DFT results

stannite-type CZTS, neutral Zn antisite on the Sn site (Zn_{Sn}), 32-atom cell by HSEsol -> computed gap between the highest occupied and lowest unoccupied levels 0.000 eV, largest single-site spin moment (m_max) 0.127 Bohr magnetons
orthorhombic ordered In₀.₇₅Ga₀.₂₅P (Amm2, orthorhombic) by DFT (PBEsol) -> polycrystalline shear modulus in the Voigt-Reuss-Hill approximation 35.75 GPa, Hill-averaged Young's modulus 91.68 GPa, isotropic Poisson ratio (VRH) 0.282, H_V (empirical estimate) 5.399 GPa, aggregate compressional wave velocity V_P 5.033 km/s, speed of sound (shear waves, polycrystal) 2.773 km/s
tetragonal ordered Sr₀.₅Ca₀.₅TiO₃ (I4̄2m, tetragonal) by rigid-ion Morse (force field) -> average volume per atom 12 Å³/atom
tetragonal hafnium zirconium tin oxide Hf₂ZrSnO₈ (I4̄2m, tetragonal) by PBE+D3(BJ) (remark: doubtful: the cell is unstable against strain in DFT) -> stiffness matrix element C11 419.3 GPa, stiffness matrix element C12 136.3 GPa, stiffness matrix element C13 82.53 GPa, stiffness matrix element C33 285.0 GPa, stiffness matrix element C44 23.36 GPa
rhombohedral ordered Na₀.₅Li₀.₅NO₃ (R3̄, rhombohedral) by DFT (PBE) -> unit-cell edge length a 4.938 Å, cell parameter along the c axis 16.25 Å
InGa2Te3, sheet by PET-OMat-S+D3(BJ) (machine-learned potential) (remark: doubtful: the cell and its end members may not have kept one structure) -> mixing energy relative to isostructural GaTe and InTe sheets 5.803 meV/atom
orthorhombic Si₄GeC₃ (Cmm2, orthorhombic), Ge-site Sb (Sb_{Ge}), under -3% of biaxial strain in the (110) plane (on the ordered crystal's own axes), 1 in 4 by DFT (PBE) -> density of states within about 0.4 eV of the Fermi energy 0.100 states/eV per atom
rhombohedral GaBAsSb (R3m, rhombohedral) by DFT (PBEsol) -> average volume per atom 20 Å³/atom
K8SnPbI12 (P2/m) by PET-OMat-S+D3(BJ) (machine-learned potential) -> polycrystalline shear modulus in the Voigt-Reuss-Hill approximation 6.63 GPa, Hill-averaged Young's modulus 17.04 GPa, Γ-point frequency of the computational cell's topmost phonon branch 140.9 cm⁻¹, K₄PbI₆–K₄SnI₆ mixing energy (Pbam endmembers as reference) 0.030 meV/atom, isotropic Poisson ratio (VRH) 0.286, aggregate compressional wave velocity V_P 2.336 km/s
kotulskite (palladium monotelluride), Pd-site In (In_{Pd}), 1 in 16 by DFT (PBEsol) -> ΔE_sub 0.8 eV
rhombohedral ordered Ge₀.₄Si₀.₆C (R3m, rhombohedral) by DFT-LDA -> computed widest DOS gap near the Fermi level E_F 0.200 eV, computed gap between the highest occupied and lowest unoccupied levels 0.200 eV
hexagonal titanium niobium nitride TiNbN₂(112̄0) surface (P6̄m2, hexagonal), 5.8 Å film by DFT (PBEsol) -> E_vac − E_F 4.0 eV
monoclinic ordered In₀.₅Ga₀.₂₅Al₀.₂₅N (Cm, monoclinic) by DFT (PBE) -> harmonic mean of the directional hole effective masses 0.315 m_0
Mo2S3Se (P3m1) by HSE06 hybrid DFT -> computed widest DOS gap near the Fermi level E_F 1.230 eV, computed gap between the highest occupied and lowest unoccupied levels 1.230 eV; vs observed: Mo2S3Se (alloy, P63/mmc): optical gap 1.79 eV (1 layer, photoluminescence)
tetragonal intermetallic MnFeNi₂ (P4/mmm, tetragonal) by SevenNet-0 (machine-learned potential) -> stiffness matrix element C44 68.62 GPa, isotropic Poisson ratio (VRH) 0.338, aggregate compressional wave velocity V_P 4.222 km/s, speed of sound (shear waves, polycrystal) 2.090 km/s, elastic Debye temperature θ_D 313.2 K
CsRbMg2Br3I3 (P-6m2) by DFT (PBE) (remark: doubtful: it includes the strain energy of another functional's geometry) -> Cs₂Mg₂Br₃I₃–Rb₂Mg₂Br₃I₃ mixing energy (P6̄m2 endmembers as reference) 0.912 meV/atom
WGeSi (I4mm), (110) surface, 4.6 Å film by rev-vdW-DF2 -> computed E_gap 0.0 eV
L12 PtPd₃, neutral Pd antisite on the Pt site (Pd_{Pt}), 32-atom cell, Pd-rich by DFT (PBEsol) -> formation energy E_f 0.0 eV
rhombohedral magnesium osmium oxide MgOsO₃ (R3̄c, rhombohedral) by DFT (PBE) -> elastic Debye temperature θ_D 420.1 K
MgSn2O5 (Cmcm), (001) surface, 15.3 Å film by PBE+D3(BJ) (remark: doubtful: it includes the strain energy of another functional's geometry) -> surface formation energy 1.8 J m⁻²
orthorhombic ordered Cd₀.₄Hg₀.₆Se₀.₂Te₀.₈(100) surface (Imm2, orthorhombic), 9.1 Å film by PBE+D3(BJ) -> conduction band minimum below the vacuum level 4.2 eV
monoclinic ordered Cd₀.₇₅Hg₀.₂₅Se₀.₇₅S₀.₂₅ (Pm, monoclinic) by r2SCAN meta-GGA -> effective mass of electrons 0.07 m_0
monoclinic ordered In₀.₇₅Ga₀.₂₅Se (Cm, monoclinic) by SevenNet-0+D3(BJ) (machine-learned potential) -> average volume per atom 29 Å³/atom
dhcp Pd (P63/mmc), (10-10) surface, 9.5 Å film by RPBE -> E_vac − E_F 5.0 eV; vs observed: Pd (Fm-3m): work function 5.12 eV (given as chemical potential of solid metal)